Calculated properties

* NbSn2 [Fddd]: r²SCAN volume 22.5 A^3/atom; vs experiment: volume = 22.19 Å³/atom (diffraction)
* rhombohedral In₄HgAs₄Te [R3m]: r²SCAN D_calc 6.058 g/cm^3, avg. NN distance rNN 2.656 Å, a 4.366 Å, length of lattice vector c 54.16 Å, average Te-site bond length (4 nearest neighbors) 2.836 Å